{"compound": "LaIrIn2", "space_group": "Pbcm, orthorhombic", "system": "nonmagnetic calculation", "method": "DFT (r2SCAN)", "energy of formation [eV per atom]": -0.70}
{"compound": "Hf3Ta2B6", "space_group": "Cmmm, orthorhombic", "method": "DFT (r2SCAN)", "energy of formation [eV per atom]": -0.89}
{"compound": "W3TeO12", "space_group": "P1, triclinic", "method": "r²SCAN+U", "energy of formation [eV per atom]": -1.90}
{"compound": "Ba2CuGe2O7", "space_group": "P-42_1m, tetragonal", "method": "r²SCAN+U", "energy of formation [eV per atom]": -2.27}
{"compound": "ordered Cd0.5Zn0.5S", "space_group": "Pmn2_1, orthorhombic", "method": "r²SCAN+rVV10", "energy of formation [eV per atom]": -0.87}
{"compound": "NaAlPH", "space_group": "P63mc", "method": "r²SCAN+rVV10", "energy of formation [eV per atom]": -0.58}
{"compound": "HoPt4", "space_group": "Cmmm, orthorhombic", "method": "DFT (r2SCAN)", "energy of formation [eV per atom]": -0.89}
{"compound": "Ga2Sn3Bi2", "space_group": "Pnnm", "method": "r²SCAN+rVV10", "energy of formation [eV per atom]": 0.17}
{"compound": "ScTi2N3", "space_group": "Immm", "method": "DFT (r2SCAN)", "energy of formation [eV per atom]": -2.01}
{"compound": "LiCdPO4", "space_group": "Pna2_1, orthorhombic", "method": "DFT (r2SCAN)", "energy of formation [eV per atom]": -2.25}
{"compound": "Zn2Pt3O8", "space_group": "C2/m, monoclinic", "method": "r²SCAN+U", "energy of formation [eV per atom]": -1.00}
{"compound": "Ag2In2SeS3", "space_group": "C2", "method": "r²SCAN+rVV10", "energy of formation [eV per atom]": -0.54}
{"compound": "Sc2TiO5", "space_group": "Cmc2_1, orthorhombic", "method": "hybrid DFT (HSE06)", "energy of formation [eV per atom]": -3.55}
{"compound": "TlLaTe2", "space_group": "R-3m, rhombohedral", "method": "r²SCAN+rVV10", "energy of formation [eV per atom]": -1.32}
{"compound": "V4WCr", "space_group": "Cmmm, orthorhombic", "method": "DFT (r2SCAN)", "energy of formation [eV per atom]": 0.00}
{"compound": "cadmium pyrophosphate", "space_group": "P-1, triclinic", "method": "r²SCAN+rVV10", "energy of formation [eV per atom]": -2.17}
{"compound": "L12 TiIr3", "space_group": "Pm-3m, cubic", "method": "DFT (r2SCAN)", "energy of formation [eV per atom]": -0.78}
{"compound": "Ni4SnAs3", "space_group": "Imm2, orthorhombic", "method": "DFT (r2SCAN)", "energy of formation [eV per atom]": -0.28}
{"compound": "La2Pt4Ga3", "space_group": "Cmce, orthorhombic", "method": "DFT (r2SCAN)", "energy of formation [eV per atom]": -1.05}
{"compound": "zabuyelite (lithium carbonate)", "space_group": "C2/c, monoclinic", "method": "hybrid DFT (HSE06)", "energy of formation [eV per atom]": -1.98, "experiment": "formation enthalpy -1200 kJ/mol (thermochemical compilation)"}
{"compound": "PtSc2O4", "space_group": "I4/mmm, tetragonal", "method": "DFT (r2SCAN)", "energy of formation [eV per atom]": -2.47}
{"compound": "CsCl-type ZrZn", "method": "DFT (r2SCAN)", "energy of formation [eV per atom]": -0.32}
{"compound": "zincblende boron nitride", "method": "DFT (r2SCAN)", "energy of formation [eV per atom]": -1.30, "experiment": "formation enthalpy -266.1 kJ/mol (cubic (c-BN), 298 K)"}
{"compound": "Na8Sn", "space_group": "I4/mmm, tetragonal", "method": "DFT (r2SCAN)", "energy of formation [eV per atom]": -0.07}
{"compound": "chalcopyrite lithium aluminum telluride", "method": "HSE06+D3", "energy of formation [eV per atom]": -0.80}
{"compound": "orthorhombic SZO", "space_group": "Pnma, orthorhombic", "method": "r²SCANh", "energy of formation [eV per atom]": -3.61, "experiment": "formation enthalpy -1778.2 kJ/mol (298 K)"}
{"compound": "Ba2CuO2I", "space_group": "P2_1/m, monoclinic", "method": "r²SCAN+U+rVV10", "energy of formation [eV per atom]": -2.19}
{"compound": "Ti3PtN", "space_group": "R-3c, rhombohedral", "method": "DFT (r2SCAN)", "energy of formation [eV per atom]": -1.36}
{"compound": "SrRh2As2", "space_group": "I4/mmm, tetragonal", "method": "DFT (r2SCAN)", "energy of formation [eV per atom]": -0.89}
{"compound": "monoclinic strontium chromate", "method": "r²SCANh", "energy of formation [eV per atom]": -2.44, "experiment": "formation enthalpy -1435 kJ/mol (monoclinic)"}
{"compound": "MgAg6Sn", "space_group": "P4/mmm, tetragonal", "method": "DFT (r2SCAN)", "energy of formation [eV per atom]": -0.04}
{"compound": "Cr2TiO5", "space_group": "Cmcm, orthorhombic", "method": "r²SCAN+U", "energy of formation [eV per atom]": -2.68}